Computed values

HSE06@PBE run on LiTaO3 (lithium metatantalate) [No. 63] finished: computed E_gap = 5.57 eV; vs observed: LiTaO3 (R3c): band gap = 4.71 eV (UV absorption edge)
GGA-PBEsol run on InAlO3 (indium aluminum oxide) [No. 155], biaxially strained by -0.5% in the (0001) plane finished: cell volume per atom = 10.5 Å³ per atom
GGA-PBEsol run on In2PAs [No. 160] finished: ΔHf = -0.19 eV/atom
r²SCAN run on SnSi4C [No. 156], biaxially strained by -1.6% in the (0001) plane finished: cell volume per atom = 18.3 Å³ per atom
LDA run on Ge3Si3N8 [No. 44], biaxially strained by +2% in the (001) plane finished: computed E_gap = 1.85 eV
PBE+D3(BJ) run on W3MoSe2Te6 [No. 6] finished: DOS near EF (about ±0.4 eV) = 0.310 states/eV per atom
GGA-PBEsol run on MgCdSSe [No. 160], under uniaxial strain of +1.5% in the [11-20] direction finished: computed E_gap = 1.54 eV
GGA-PBEsol run on Zn8Se7Te [R3m], -0.75% uniaxial strain along [0001] finished: computed E_gap = 0.42 eV
LDA run on cubic barium metatitanate, biaxially strained by -1.6% in the (001) plane finished: energy difference ΔE with respect to the unstrained lattice = 8.369 meV/atom, average of the two in-plane principal stresses (tension taken as positive) = -6.799 GPa
PET-OMat-S+D3(BJ) (machine-learned potential) run on CsCu2Cl3 [Cmcm], -0.8% biaxial strain in the (001) plane finished: cell volume per atom = 25.1 Å³ per atom; vs observed: unstrained CsCu2Cl3 (Cmcm): volume = 26.32 Å³/atom (diffraction)
GLLB-SC run on PbGeO2 [No. 8] finished: orientationally averaged effective hole mass (harmonic average) = 2.719 m₀
rev-vdW-DF2 run on Mo4STe7 [No. 156], ε_biax = +2.4% in the (0001) plane, all other strains zero finished: computed E_gap = 0.00 eV
PBE0 run on double perovskite Cs2AgInF6 [No. 225] finished: computed E_gap = 4.79 eV
SevenNet-l3i5 (machine-learned potential) run on Sc3AlO6 (scandium aluminum oxide) [No. 146] finished: elastic stiffness constant C44 = 85.45 GPa, ν_VRH = 0.296, isotropic aggregate VP = 8.651 km/s, vt (polycrystal) = 4.655 km/s, Debye temperature from elastic constants = 694.0 K
r²SCAN run on Sn4SSeTe2 [No. 6], ε_biax = +1.6% in the (001) plane, all other strains zero finished: energy difference ΔE with respect to the unstrained lattice = 2.722 meV/atom, average of the two in-plane principal stresses (tension taken as positive) = 0.875 GPa
GGA-PBEsol run on RhCo intermetallic [No. 166], under uniaxial strain of -1% in the [1-100] direction finished: cell volume per atom = 12.2 Å³ per atom
GGA-PBE run on GeSb2Te4 (GST-124), free-standing 2D crystal (remark: doubtful) finished: ionisation energy = 5.15 eV
GGA-PBEsol run on InAl3N3As [No. 156], biaxially strained by +3% in the (0001) plane finished: cell volume per atom = 14.8 Å³ per atom
GGA-PBEsol run on NaH2OCl [Cmcm], at 1.5 GPa finished: cell volume per atom = 13.0 Å³ per atom
PBE0 run on Cu3VSeS3 [No. 160], biaxially strained by +2.25% in the (0001) plane finished: computed E_gap = 2.78 eV
PBE+D3(BJ) run on GaB3N2P2 [No. 156] finished: cell volume per atom = 11.7 Å³ per atom
GGA-PBEsol run on SnGe3Te4 [No. 12] finished: ΔHf = -0.14 eV/atom
PET-OMat-S+D3(BJ) (machine-learned potential) run on beta-gallium monosulfide, biaxially strained by +1.6% in the (0001) plane finished: cell volume per atom = 22.1 Å³ per atom; vs observed: unstrained GaS (P63/mmc): volume = 21.57 Å³/atom (diffraction)
optB88-vdW run on InGaPAs [No. 156] finished: cell volume per atom = 25.6 Å³ per atom